{"compound": "MgGa3", "space_group": "I4/mmm", "system": "Li on the Ga site (Li_Ga) (site 1 of 2), 3.7% Li", "method": "r2SCAN+D4", "density of states within about 0.4 eV of the Fermi energy [states/eV per atom]": 0.341}
{"compound": "Fe3Co4Al", "space_group": "P4/mmm", "system": "Mn on the Co site (Mn_Co), 1 in 16", "method": "PET-OMat-S (machine-learned potential)", "substitution energy [eV]": 0.61}
{"compound": "Bi2S2Se", "system": "neutral Bi vacancy in a sheet, 35-atom cell, from the pure elements", "method": "r²SCAN", "energy of formation [eV]": 4.14}
{"compound": "Ca2Cu3Ge", "space_group": "P63/mmc", "method": "r²SCAN", "cell length a [Å]": 5.334, "lattice parameter c [Å]": 8.468}
{"compound": "AgIn4AlTe8", "space_group": "P-42m", "system": "I on the Te site (I_Te) (next to 1 Al and 2 In), 12.5% I", "method": "TASK", "calculated largest gap near E_F [eV]": 0.694, "calculated HOMO-LUMO gap [eV]": 0.000}
{"compound": "MnFe2Ni", "space_group": "P-6m2", "system": "(11-20) surface plane, 3.7 Å film", "method": "GGA-PBEsol", "average nearest-neighbor distance [Å]": 2.370, "z_max − z_min of the slab's atomic positions [Å]": 2.805, "shortest interatomic distance [Å]": 2.334}
{"compound": "Mg3BN3 (magnesium boron nitride)", "space_group": "P4/mmm", "system": "(110) surface plane, 8.7 Å film", "method": "HSE", "average nearest-neighbor distance [Å]": 1.740, "z_max − z_min of the slab's atomic positions [Å]": 6.664, "shortest interatomic distance [Å]": 1.339}
{"compound": "Cd7ZnS5Se3", "space_group": "P3m1", "system": "As on the Se site (As_Se) (site 1 of 3), 1 in 9", "method": "HSE", "calculated largest gap near E_F [eV]": 1.167, "calculated HOMO-LUMO gap [eV]": 0.000}
{"compound": "KTlCl2", "space_group": "R3m", "system": "Ba on the K site (Ba_K), 1 in 7", "method": "DFT-LDA", "calculated largest gap near E_F [eV]": 2.794, "calculated HOMO-LUMO gap [eV]": 0.210}
{"compound": "L12 Ni3Ge", "space_group": "Pm-3m", "system": "Zn substituting for Ge, 1 in 8", "method": "DFT-LDA", "density of states within about 0.4 eV of the Fermi energy [states/eV per atom]": 0.875}
{"compound": "K2Na2HgAs2", "space_group": "R-3m", "system": "(11-20) surface plane, 13.3 Å film", "method": "HSE", "calculated band-gap energy [eV]": 1.02}
{"compound": "Cd3InAlO6", "space_group": "R3m", "system": "neutral O-site vacancy (V_O) (site 2 of 6), 33-atom cell, from the pure elements", "method": "SevenNet-l3i5 (machine-learned potential)", "energy of formation [eV]": 2.20}
{"compound": "Nb3Hf3GeSi2", "space_group": "P-62m", "method": "r²SCAN", "cell volume per atom [Å3/atom]": 17.8}
{"compound": "Ti2VO6", "space_group": "Pnnm", "system": "(100) surface plane, 9.3 Å film", "method": "optB88-vdW", "remark": "doubtful: it includes the strain energy of another functional's geometry", "surface energy per unit area [J/m2]": 1.16}
{"compound": "Y2CuAl3", "space_group": "P3m1", "system": "(11-20) surface plane, 4.4 Å film", "method": "HSE", "calculated band-gap energy [eV]": 0.00}
{"compound": "In3GaP4", "space_group": "Pm", "system": "S on the P site (S_P) (site 3 of 4), 1 in 16", "method": "HSE", "calculated largest gap near E_F [eV]": 1.431, "calculated HOMO-LUMO gap [eV]": 0.000, "lab value": "In0.75Ga0.25P (P63mc): band gap = 1.6 eV (nanostructure, 10 K, photoluminescence assigned to band-to-band emission)"}
{"compound": "MoAs2 (molybdenum diarsenide)", "space_group": "C2/m", "system": "Ca on the Mo site (Ca_Mo), 1 in 12", "method": "GGA-PBEsol", "substitution energy [eV]": 0.65}
{"compound": "Mo3VSe4Te4", "space_group": "P3m1", "system": "neutral Te-site vacancy (v_Te) (site 3 of 4), 36-atom cell, from the pure elements", "method": "PET-OMat-S (machine-learned potential)", "remark": "doubtful: it includes the strain energy of another functional's geometry", "energy of formation [eV]": 2.38}
{"compound": "Fe3Te4", "space_group": "R-3", "system": "Cl on the Te site (Cl_Te) (3-fold site), 1 in 16", "method": "r2SCAN+rVV10", "remark": "doubtful: it includes the strain energy of another functional's geometry", "substitution energy [eV]": -0.92}
{"compound": "RhAl5", "space_group": "I4/mcm", "system": "Ag on the Rh site (Ag_Rh), 25% Ag", "method": "vdW-DF-cx", "density of states within about 0.4 eV of the Fermi energy [states/eV per atom]": 0.302}
{"compound": "RuCu3Al8", "space_group": "Pm-3m", "system": "Si substituting for Al, 1 in 32", "method": "MACE-MPA-0 (machine-learned potential)", "substitution energy [eV]": 0.06}
{"compound": "In3Ga3N2As4", "space_group": "Cm", "system": "C substituting for N, 1 in 6", "method": "r²SCAN", "substitution energy [eV]": 2.02}
{"compound": "Pt3Zn2", "space_group": "R-3m", "system": "(0001) surface plane, 10.6 Å film", "method": "GGA-PBEsol", "density of states within about 0.2 eV of the Fermi energy [states/eV per atom]": 0.500}
{"compound": "MgLa2CoC", "space_group": "P4/mmm", "system": "Fe substituting for Co, 1 in 6", "method": "rev-vdW-DF2", "density of states within about 0.4 eV of the Fermi energy [states/eV per atom]": 0.699}
{"compound": "CaMgNi2In4", "space_group": "Amm2", "system": "(010) surface plane, 4.2 Å film", "method": "GGA-PBEsol", "calculated band-gap energy [eV]": 0.00}
{"compound": "CuP2BiSe6", "space_group": "R-3", "system": "sheet, 1 layer", "method": "HSEsol", "remark": "doubtful", "ionization energy [eV]": 6.37}
{"compound": "Ta2CrSe6", "space_group": "C2/m", "system": "sheet, 2 layers", "method": "r2SCAN+rVV10", "work function φ [eV]": 5.02}
{"compound": "Be3CdZn3S7", "space_group": "R3m", "system": "neutral Zn-site vacancy (V_Zn) (site 2 of 3), 42-atom cell", "method": "GGA-PBEsol", "remark": "doubtful: the moment doesn't fit the electron count, so bands are partly filled on this k-mesh", "total magnetic moment per cell [μ_B]": 0.752, "highest spin magnetic moment among all atomic sites [μ_B]": 0.192}
{"compound": "Rb2AuCuTe2", "space_group": "C2/m", "system": "(100) surface plane, 8.0 Å film", "method": "MGGAC", "ionization energy [eV]": 3.77}
{"compound": "CrNi4", "space_group": "I4/m", "system": "(110) surface plane, 3.9 Å film", "method": "r²SCAN", "average nearest-neighbor distance [Å]": 2.375, "z_max − z_min of the slab's atomic positions [Å]": 2.944, "shortest interatomic distance [Å]": 2.372}
{"compound": "Ta2BSe2", "space_group": "R-3m", "system": "sheet, 1 layer", "method": "rev-vdW-DF2", "work function φ [eV]": 5.30}
{"compound": "MnFeS3", "space_group": "P21/m", "system": "(010) surface plane, 11.3 Å film", "method": "HSE", "remark": "doubtful", "work function φ [eV]": 5.44}